First-principles data

NaLiMnCl4 [Imma, orthorhombic] by DFT-HSE06 => computed least direct gap 5.28 eV
BaCoO2Br [Cmcm, orthorhombic] by DFT-HSE06 => computed least direct gap 3.68 eV
C10H10N2O [P-1] by r2SCAN+rVV10 => computed least direct gap 2.89 eV
Ba3Pa2O5N2 [I4/mmm, tetragonal] by DFT-HSE06 => computed least direct gap 3.35 eV, computed band gap with spin-orbit coupling 3.12 eV, computed least direct gap with spin-orbit coupling 3.12 eV
La3CI5 [P-1, triclinic] by DFT-HSE06 => computed least direct gap 0.66 eV, computed band gap with spin-orbit coupling 0.54 eV, computed least direct gap with spin-orbit coupling 0.66 eV
RaTe2 [C2/c, monoclinic] by r2SCAN+rVV10 => computed least direct gap 0.67 eV, computed band gap with spin-orbit coupling 0.48 eV
AsOF [Cc] by DFT-HSE06 => computed least direct gap 5.57 eV, computed band gap with spin-orbit coupling 5.48 eV
Al2CrF9 [P-3m1] by r2SCAN+U => computed least direct gap 3.97 eV
TcI2F2 [Immm, orthorhombic] by DFT-HSE06 => computed least direct gap 1.70 eV
Rb3Tl3HgCl8 [R-3m, rhombohedral] by DFT-HSE06 => computed least direct gap 4.00 eV, computed band gap with spin-orbit coupling 3.80 eV, computed least direct gap with spin-orbit coupling 3.99 eV
CsCrTe2O8 [P-3, trigonal] by DFT-HSE06 => computed least direct gap 3.63 eV, computed band gap with spin-orbit coupling 3.46 eV
Li2YCl5 [Cmcm, orthorhombic] by DFT-HSE06 => computed least direct gap 5.84 eV, computed band gap with spin-orbit coupling 5.72 eV
C6H13N15O5 [P-1] by r2SCAN+rVV10 => computed least direct gap 3.06 eV
GaV2O5 [P-1, triclinic] by DFT-HSE06 => computed least direct gap 1.05 eV
K4NiP2S8 [P-1, triclinic] by DFT-HSE06 => computed least direct gap 3.06 eV, computed band gap with spin-orbit coupling 3.01 eV
double perovskite Ba2YSbO6 [Fm-3m] by DFT-r2SCAN => computed least direct gap 4.76 eV, computed band gap with spin-orbit coupling 4.76 eV
Rb2KAg3Bi2 [R-3m, rhombohedral] by DFT-HSE06 => computed least direct gap 1.79 eV, computed band gap with spin-orbit coupling 1.25 eV, computed least direct gap with spin-orbit coupling 1.45 eV
RbK3H4 [Pm-3m, cubic] by DFT-HSE06 => computed least direct gap 4.14 eV, computed band gap with spin-orbit coupling 4.13 eV
La2SnF8 [C2/m] by DFT-HSE06 => computed least direct gap 5.81 eV, computed band gap with spin-orbit coupling 5.55 eV, computed least direct gap with spin-orbit coupling 5.73 eV
CaPb2Br6 [R-3m, rhombohedral] by r2SCAN+rVV10 => computed least direct gap 3.03 eV, computed band gap with spin-orbit coupling 2.47 eV
Ba2ZnP2 [Ibam, orthorhombic] by DFT-HSE06 => computed least direct gap 1.39 eV, computed band gap with spin-orbit coupling 1.22 eV
Cs2LiCr(CN)6 [Fm-3m, cubic] by DFT-HSE06 => computed least direct gap 4.66 eV
Ge2SiS6 [Ibam] by DFT-HSE06 => computed least direct gap 2.97 eV, computed band gap with spin-orbit coupling 2.73 eV
Rb2Ag2HgCl6 [R-3m] by DFT-HSE06 => computed least direct gap 2.26 eV, computed band gap with spin-orbit coupling 2.19 eV, computed least direct gap with spin-orbit coupling 2.19 eV
VOBr2 [Immm, orthorhombic] by DFT-HSE06 => computed least direct gap 1.10 eV
Lu5GaS9 [P-1, triclinic] by DFT-r2SCAN => computed least direct gap 2.20 eV
AuAsTe [Pca21] by DFT-HSE06 => computed least direct gap 0.94 eV, computed band gap with spin-orbit coupling 0.71 eV, computed least direct gap with spin-orbit coupling 0.92 eV
2H delafossite AuAlO2 by DFT-HSE06 => computed least direct gap 2.64 eV, computed band gap with spin-orbit coupling 1.71 eV, computed least direct gap with spin-orbit coupling 2.35 eV
Sr2La3CoFe4O15 [R3m, rhombohedral] by DFT-HSE06 => computed least direct gap 0.43 eV
K3Ca2NpSe6 [C2/m] by r2SCAN+rVV10 => computed least direct gap 0.71 eV, computed band gap with spin-orbit coupling 0.76 eV
C10H12N6O [C2/c, monoclinic] by r2SCAN+rVV10 => computed least direct gap 1.94 eV
Sr2InTaO6 [C2/m, monoclinic] by GW (G0W0@r2SCAN) => computed least direct gap 6.33 eV, quasiparticle weight at valence top 0.77, quasiparticle weight at conduction bottom 0.82, computed band gap with spin-orbit coupling 6.28 eV, computed least direct gap with spin-orbit coupling 6.30 eV [experimental value: Sr2InTaO6 (P21/c): band gap = 3.84 eV (powder, diffuse reflectance)]